DFT results

[SevenNet-0 (machine-learned potential)] monoclinic RuCo2NiSi8 [C2/m], -0.5% equibiaxial strain in (010): volume per atom = 14 Å³/atom
[DFT-PBEsol] Mg2ZnSe2Te [Immm]: calculated VBM–CBM gap = 0.0 eV
[DFT-PBEsol] cubic Na3As [Fm-3m], uniaxial strain ∥ [110]: -0.5%: volume per atom = 22 Å³/atom [observed: unstrained Na3As (P63/mmc): volume = 25.17 Å³/atom (diffraction)]
[DFT-PBE] tetragonal ordered In0.75Ga0.25Se [I422], +1.2% equibiaxial strain in (110): volume per atom = 29 Å³/atom